{"formula": "NaAlSiSe4", "sg": "No. 82", "xc": "PET-OMat-S (machine-learned potential)", "bulk modulus B [GPa]": 22}
{"formula": "Ca3BBiO3", "sg": "No. 194", "xc": "MACE-MPA-0+D3(BJ) (machine-learned potential)", "formation energy [eV per atom]": -2.44}
{"formula": "Ba2ZrNbO6", "sg": "Fm-3m", "case": "at 6 GPa", "xc": "GGA-PBEsol", "intrinsic resistivity at 300 K [uOhm cm]": 13.0}
{"formula": "RbLi2YCl6", "sg": "R-3", "case": "+5.4% shear strain between [0001] and [1-100]", "xc": "GGA-PBEsol", "computed band gap [eV]": 5.16}
{"formula": "spinel MgV2O4", "xc": "r²SCAN", "remark": "not the ground state; doubtful: the result may have an error that comes from the set-up or the analysis", "frequency of the lowest Γ-point optical mode (negative values denote imaginary frequencies) [1/cm]": -1188}
{"formula": "K3Sc3Se2STe3", "sg": "No. 8", "case": "+0.8% uniaxial strain parallel to [100]", "xc": "GGA-PBEsol", "frequency of the lowest Γ-point optical mode (negative values denote imaginary frequencies) [1/cm]": 79.66}
{"formula": "SrCa2SiCl2", "sg": "No. 71", "xc": "rVV10", "Debye temperature ΘD from the average sound velocity [K]": 285.1}
{"formula": "Be2Cd2S3Se", "sg": "No. 156", "xc": "r²SCAN", "formation energy [eV per atom]": -0.81}
{"formula": "Ag2CdGeS4", "sg": "No. 82", "case": "at the lattice parameters of Ag2ZnGeS4", "xc": "GGA-PBEsol", "computed band gap [eV]": 0.86, "experiment": "unstrained Ag2CdGeS4 (Pna21): band gap 2.32 eV (UV/vis/NIR diffuse reflectance)"}
{"formula": "TiRuIr6", "sg": "No. 123", "xc": "r²SCAN", "near-Fermi-level density of states (DOS, window half-width ≈ 0.2 eV) [states/eV per atom]": 0.788}
{"formula": "MgSc2SiO6", "sg": "No. 146", "xc": "GGA-PBEsol", "remark": "without LO-TO splitting", "maximum zone-center phonon frequency (no LO-TO splitting) [1/cm]": 704}
{"formula": "NaMgBO3", "sg": "P-1", "xc": "r²SCAN", "directionally averaged hole effective mass (harmonic mean) [mₑ]": 4.098}
{"formula": "Hf2TaNbGe2", "sg": "No. 115", "xc": "r²SCAN", "near-Fermi-level density of states (DOS, window half-width ≈ 0.2 eV) [states/eV per atom]": 0.335, "Drude plasma energy ħω_p averaged over directions [eV]": 4.122, "free-carrier plasma energy in the ab plane [eV]": 4.619, "c-axis Drude plasma frequency [eV]": 2.880, "bulk resistivity × MFP, directional mean [10⁻¹⁶ Ω m²]": 18.34, "basal-plane resistivity scaling figure of merit (ρ0λ) [10⁻¹⁶ Ω m²]": 15.49}
{"formula": "MoAs2", "sg": "C2/m", "case": "-0.8% biaxial strain in the (001) plane", "xc": "PET-MAD-S 1.6 (machine-learned potential)", "E_strain [meV/atom]": 1.674, "direction-averaged in-plane stress σip (positive for tension) [GPa]": -2.009}
{"formula": "ScGaCo2", "sg": "I4/mmm", "xc": "r²SCAN", "near-Fermi-level density of states (DOS, window half-width ≈ 0.4 eV) [states/eV per atom]": 0.345, "highest zone-center phonon frequency of the computed cell [1/cm]": 307.7}
{"formula": "TiV5W2", "sg": "No. 139", "xc": "PET-MAD-S 1.6 (machine-learned potential)", "second-order elastic constant C44 [GPa]": 34.91, "Poisson's ratio (Hill)": 0.385, "longitudinal wave speed cL in a polycrystal [km s⁻¹]": 4.705, "polycrystalline shear wave velocity [km s⁻¹]": 2.036, "Debye temperature ΘD from the average sound velocity [K]": 280.8}